{"formula": "titanium vanadium silicide TiVSi4", "sg": "F222", "case": "-1.2% biaxial strain in the (100) plane", "xc": "GGA-PBE", "a-axis lattice constant [Å]": 4.712, "b-axis length [Å]": 8.028, "unit-cell parameter c [Å]": 8.360, "crystal density [g cm⁻³]": 4.435, "average nearest-neighbor distance ⟨d_NN⟩ [Å]": 2.482, "distance from titanium to the closest atom in its first coordination shell [Å]": 2.497}
{"formula": "Ge2SiN4", "sg": "P21/m", "case": "+0.75% biaxial strain in the (001) plane", "xc": "GGA-PBEsol", "a-axis lattice constant [Å]": 7.937, "b-axis length [Å]": 3.044, "unit-cell parameter c [Å]": 7.891, "crystal density [g cm⁻³]": 4.608, "average nearest-neighbor distance ⟨d_NN⟩ [Å]": 1.782, "distance from nitrogen to the closest atom in its first coordination shell [Å]": 1.731}
{"formula": "Ni3AuCu2Sn2 intermetallic", "sg": "Pm", "case": "-1.2% biaxial strain in the (001) plane", "xc": "GGA-PBEsol", "a-axis lattice constant [Å]": 5.280, "b-axis length [Å]": 4.262, "unit-cell parameter c [Å]": 5.390, "crystal density [g cm⁻³]": 11.13, "average nearest-neighbor distance ⟨d_NN⟩ [Å]": 2.552, "distance from copper to the closest atom in its first coordination shell [Å]": 2.489}
{"formula": "indium aluminum oxide InAlO3", "sg": "P63/mmc", "case": "-1% uniaxial strain along [0001]", "xc": "GGA-PBEsol", "a-axis lattice constant [Å]": 3.266, "unit-cell parameter c [Å]": 11.79, "crystal density [g cm⁻³]": 5.789, "average nearest-neighbor distance ⟨d_NN⟩ [Å]": 1.934, "distance from indium to the closest atom in its first coordination shell [Å]": 2.171, "longest In–neighbour distance in the first coordination sphere [Å]": 2.171}
{"formula": "gallium aluminum phosphide Ga2AlP3", "sg": "P3m1", "case": "+1% uniaxial strain along [0001]", "xc": "GGA-PBEsol", "a-axis lattice constant [Å]": 3.845, "unit-cell parameter c [Å]": 9.530, "crystal density [g cm⁻³]": 3.529, "average nearest-neighbor distance ⟨d_NN⟩ [Å]": 2.361, "distance from aluminum to the closest atom in its first coordination shell [Å]": 2.363, "longest Al–neighbour distance in the first coordination sphere [Å]": 2.380}
{"formula": "W2SSe3", "sg": "P-3m1", "case": "at 1.5 GPa", "xc": "PBE+D3(BJ)", "a-axis lattice constant [Å]": 3.230, "unit-cell parameter c [Å]": 24.82, "crystal density [g cm⁻³]": 9.432, "average nearest-neighbor distance ⟨d_NN⟩ [Å]": 2.488, "distance from sulfur to the closest atom in its first coordination shell [Å]": 2.414, "longest S–neighbour distance in the first coordination sphere [Å]": 2.414}
{"formula": "iron cobalt telluride Fe3CoTe4", "sg": "P-4m2", "case": "+1.5% biaxial strain in the (001) plane", "xc": "rev-vdW-DF2", "a-axis lattice constant [Å]": 3.737, "unit-cell parameter c [Å]": 12.40, "crystal density [g cm⁻³]": 7.067, "average nearest-neighbor distance ⟨d_NN⟩ [Å]": 2.529, "distance from tellurium to the closest atom in its first coordination shell [Å]": 2.477, "longest Te–neighbour distance in the first coordination sphere [Å]": 2.581}
{"formula": "rock-salt HfN", "xc": "GGA-PBE", "a-axis lattice constant [Å]": 4.535, "crystal density [g cm⁻³]": 13.71, "average nearest-neighbor distance ⟨d_NN⟩ [Å]": 2.267, "observed": "a = 4.52 Å (experimental value quoted from Structure Reports), density 13.8 g/cm³ (cubic, 298 K)"}
{"formula": "calcium vanadium oxide CaV2O6", "sg": "C2/m", "case": "+0.5% uniaxial strain along [001]", "xc": "GGA-PBEsol", "a-axis lattice constant [Å]": 10.32, "b-axis length [Å]": 3.626, "unit-cell parameter c [Å]": 7.196, "crystal density [g cm⁻³]": 3.003, "average nearest-neighbor distance ⟨d_NN⟩ [Å]": 1.775, "distance from oxygen to the closest atom in its first coordination shell [Å]": 1.623, "observed": "CaV2O6 (C2/m): a = 10.063, b = 3.674, c = 7.04 Å (powder, synchrotron X-ray diffraction, on the paper's own axes)"}
{"formula": "gallium aluminum nitride Ga5Al3N8", "sg": "Cm", "case": "-1.5% uniaxial strain along [001]", "xc": "GGA-PBEsol", "a-axis lattice constant [Å]": 11.59, "b-axis length [Å]": 3.172, "unit-cell parameter c [Å]": 10.76, "crystal density [g cm⁻³]": 5.138, "average nearest-neighbor distance ⟨d_NN⟩ [Å]": 1.905, "distance from nitrogen to the closest atom in its first coordination shell [Å]": 1.881}
{"formula": "Ba2FeSi2O7", "sg": "P-421m", "xc": "PBE+U", "a-axis lattice constant [Å]": 8.409, "unit-cell parameter c [Å]": 5.407, "observed": "a = 8.326, c = 5.34 Å (300 K, powder XRD)"}
{"formula": "Pb4S2SeTe", "sg": "Pmm2", "case": "at 4 GPa", "xc": "rev-vdW-DF2", "a-axis lattice constant [Å]": 4.148, "b-axis length [Å]": 4.435, "unit-cell parameter c [Å]": 11.50, "crystal density [g cm⁻³]": 8.635, "average nearest-neighbor distance ⟨d_NN⟩ [Å]": 2.808, "distance from tellurium to the closest atom in its first coordination shell [Å]": 3.022}
{"formula": "lutetium nickel carbide LuNi4C4", "sg": "P42/n", "xc": "GGA-PBE", "a-axis lattice constant [Å]": 6.896, "unit-cell parameter c [Å]": 3.835}
{"formula": "CoAlO3", "sg": "R-3", "case": "at 3 GPa", "xc": "GGA-PBEsol", "a-axis lattice constant [Å]": 4.769, "unit-cell parameter c [Å]": 12.80, "crystal density [g cm⁻³]": 5.293, "average nearest-neighbor distance ⟨d_NN⟩ [Å]": 1.856, "distance from cobalt to the closest atom in its first coordination shell [Å]": 1.895, "longest Co–neighbour distance in the first coordination sphere [Å]": 1.901}
{"formula": "C3Ge2Si3", "sg": "Cmm2", "case": "+0.75% biaxial strain in the (001) plane", "xc": "GGA-PBE", "a-axis lattice constant [Å]": 6.743, "b-axis length [Å]": 6.854, "unit-cell parameter c [Å]": 4.742, "crystal density [g cm⁻³]": 4.024, "average nearest-neighbor distance ⟨d_NN⟩ [Å]": 2.028, "distance from carbon to the closest atom in its first coordination shell [Å]": 1.965}
{"formula": "europium erbium oxide EuEr2O4", "sg": "Pnma", "xc": "PBE+U", "a-axis lattice constant [Å]": 10.09, "b-axis length [Å]": 3.391, "unit-cell parameter c [Å]": 11.89, "observed": "a = 10.026 Å (powder X-ray diffraction, on the paper's own axes)"}